According to HSE12s, Cu3AgCd2Si2O4Te4 in C2 has a calculated smallest direct gap of 1.858 eV.
According to HSE06+D3(BJ), C28H22O2S4 in P2_1/c (P = 0.5 GPa) (remark: doubtful: the cell isn't fully relaxed) has a calculated smallest direct gap of 1.927 eV and a hole mass (harmonic mean over directions) of 1.349 m_e.
At the WC level, PbHg2SeTe2 in Cm shows a hole mass (harmonic mean over directions) of 0.608 m_e.
According to mBEEF, Pb3S2Te in P-3m1 (P3m1 order with 17% unlike pairs) (remark: doubtful: it includes the strain energy of another functional's geometry) has an energy relative to the P-3m1 order with 33% unlike pairs of -1.098 meV/atom.
According to PET-OMat-S (machine-learned potential), Mn3CoPd2 in P4/mmm (remark: without LO-TO splitting) has a highest zone-center phonon of 267 cm-1.
According to PBEsol+D3(BJ), LiGe2P3 in Cc has an electron effective mass of 0.23 m_e.
At the HSE06 level, Pb4CdS5 in Immm shows a calculated band gap of 1.06 eV.
At the r2SCAN level, Na2O in Fd-3m (+1% biaxial strain in the (111) plane) shows a volume of 41.2 Å³/atom. Experiment gives unstrained Na2O (Fm-3m) a volume of 14.25 Å³/atom (diffraction).